DFT results

According to PBEsol, an ultrathin sheet of GaAgBr4 has a computed Eg^dir of 1.440 eV. According to LDA+U, GaInCu2O4 (P2/m, #10) has a computed Eg^dir of 0.894 eV. According to CHGNet 0.3.0 (machine-learned potential), TiHfO4 (I-4m2, #119) (+1.5% equibiaxial strain in (110), other strain components zero) has a total energy per atom referenced to zero strain of 6.408 meV atom⁻¹ and an average in-plane stress (σxx + σyy)/2 (tensile > 0) of 5.205 GPa. At the PBEsol level, Sn2Mg4SiGeN8 (P1, #1) shows a computed Eg of 1.8 eV. According to PBE+D3(BJ), MoWS2Se2 (P3m1, #156) (ε_biax = -1% in the (0001) plane) has a lowest zone-centre optic mode frequency (negative when imaginary) of 19.50 cm^-1. According to PBEsol, GaInCdSe4 (I-4, #82) (-4.5% equibiaxial strain in (110), other strain components zero) has an orientationally averaged effective hole mass (harmonic average) of 0.184 m₀, a total energy per atom referenced to zero strain of 33.73 meV atom⁻¹ and an average in-plane stress (σxx + σyy)/2 (tensile > 0) of -5.087 GPa. At the r2SCAN+rVV10 level, Cd3ZnO4 (I4mm, #107) shows an electronic density of states near the Fermi level (within about 0.2 eV) of 0.083 states/eV per atom. At the r2SCAN level, olivine MnLiAsO4 (remark: not the ground state) shows a magnetic moment of 0.7 Bohr magnetons per atom. At the PET-OMat-S (machine-learned potential) level, Ca5Ge3H (I4/mcm) (+4.5% shear strain between [100] and [001]) shows a total energy per atom referenced to zero strain of 4.970 meV atom⁻¹ and a σ_shear of 1.459 GPa. According to PBEsol, GeSn2N4 (Pm, #6) has a shortest bond length from Sn to its first coordination sphere of 2.007 Å and a d_max from Sn to its first coordination shell of 2.115 Å. At the PBEsol level, SnS (P-6m2, #187) shows an electronic density of states near the Fermi level (within about 0.2 eV) of 0.258 states/eV per atom and a Fermi-surface average of vF of 7.168 10⁵ m/s. According to PBE, In3AlSc2N6 (P1, #1) (under 2.5 GPa) has a lattice parameter a of 5.986 Å, a unit-cell parameter b of 5.995 Å, a c lattice constant of 6.484 Å, a theoretical density of 5.280 g/cm3, a mean distance to the closest neighbouring atom of 2.025 Å and a shortest bond length from In to its first coordination sphere of 2.130 Å. At the HSEsol level, NbZrHfVO8 (I-4, #82) shows a computed Eg of 2.4 eV. Experimentally, H4MgO2Cl2 (C2/m) has a = 7.389, b = 8.55, c = 3.649 Å (powder, on the paper's own axes). At the PBE level, H4MgO2Cl2 (C2/m, #12) shows a theoretical density of 1.749 g/cm3, a mean distance to the closest neighbouring atom of 1.375 Å, a lattice parameter a of 8.183 Å, a unit-cell parameter b of 8.508 Å, a c lattice constant of 3.733 Å and a β (conventional cell) of 106.4 °. According to PBE, InSc7N8 (C2/m, #12) ([010] axis strained uniaxially by +1.5%) has an orientationally averaged effective hole mass (harmonic average) of 0.377 m₀, a total energy per atom referenced to zero strain of 2.260 meV atom⁻¹ and a uniaxial stress (+ tensile, − compressive) of 4.172 GPa. At the PBE level, InScN2 (P4/mmm) (on the lattice of YScN2) shows a computed Eg of 0.0 eV. At the PBEsol level, Zn4CdMgO6 (P3m1, #156) shows a computed Eg^dir of 0.348 eV. At the TPSS level, ZrHfO4 (P21) (remark: doubtful: it includes the strain energy of another functional's geometry) shows a ΔEf of -3.6 eV per atom. At the PBE level, a sheet of WSSe (remark: doubtful) shows a work function Φ of 4.3 eV. At the SevenNet-0+D3(BJ) (machine-learned potential) level, Ga6In2Se5S3 (P3m1, #156) shows a Hill shear modulus of 14.64 GPa, an E_VRH of 37.90 GPa, a C11 of 77.93 GPa, a C12 of 29.79 GPa, a C13 of 10.73 GPa and a C33 of 40.41 GPa. At the SevenNet-0+D3(BJ) (machine-learned potential) level, α-Si3N4 (ε_biax = -1.2% in the (0001) plane) shows a total energy per atom referenced to zero strain of 4.309 meV atom⁻¹ and an average in-plane stress (σxx + σyy)/2 (tensile > 0) of -5.568 GPa. According to PET-OMAD-S (machine-learned potential), Hf3ZrSi4 (Pmm2, #25) has a lowest zone-centre optic mode frequency (negative when imaginary) of -100.1 cm^-1. At the PBEsol level, GaInTe2 (I222, #23) shows a lattice parameter a of 6.844 Å, a unit-cell parameter b of 8.133 Å, a c lattice constant of 8.198 Å, a theoretical density of 6.401 g/cm3, a mean distance to the closest neighbouring atom of 2.864 Å and a shortest bond length from Te to its first coordination sphere of 2.667 Å. Measurements on Mo0.5W0.5S2 (R3m) find an optical gap of 1.87 eV (nanostructure, 1 layer, 295 K, reflectance contrast). At the r2SCAN level, MoWS4 (R3m, #160) (ε_biax = +2.25% in the (0001) plane) shows a computed Eg of 0.5 eV. At the PBEsol level, FeYO3 (P63/mmc, #194) (ferromagnetic (0001) planes stacked antiferromagnetically) shows a highest spin magnetic moment among all atomic sites of 3.323 μB and a total energy with respect to the ferromagnetically initialised solution of -2.62 meV per Fe atom. According to r2SCAN, WHfO5 (Amm2, #38) (same cell size and shape as TiWO5) (remark: doubtful) has an electronic density of states near the Fermi level (within about 0.2 eV) of 0.047 states/eV per atom. At the PBE+D3(BJ) level, Mo3WS8 (Imm2, #44) ([100] axis strained uniaxially by +0.75%) shows a d_max from S to its first coordination shell of 2.408 Å and a mean transverse strain ε_trans of -0.134 %. According to PBE+D3(BJ), PtTiS4 (P-3m1, #164) has an atomic volume of 18 Å³ per atom. According to LDA, CdCuSb (F-43m, #216) has an atomic volume of 20 Å³ per atom. At the PBE level, Zr3Hf2N5 (R-3m, #166) ([010] axis strained uniaxially by +0.5%) shows a mean transverse strain ε_trans of -0.142 %. In the lab, unstrained TiO2 (rutile, P42/mnm) shows a highest zone-centre phonon of 826 cm⁻¹ (Raman-active B2g mode). At the rev-vdW-DF2 level, TiO2 (P3221, #154) (ε_biax = -1.6% in the (0001) plane) (remark: without LO-TO splitting) shows a maximum zone-center phonon frequency (no LO-TO splitting) of 934 cm^-1. According to PBE, Mo4Zr8CN3 (P-3m1, #164) (under 16 GPa) has an electronic density of states near the Fermi level (within about 0.4 eV) of 0.852 states/eV per atom.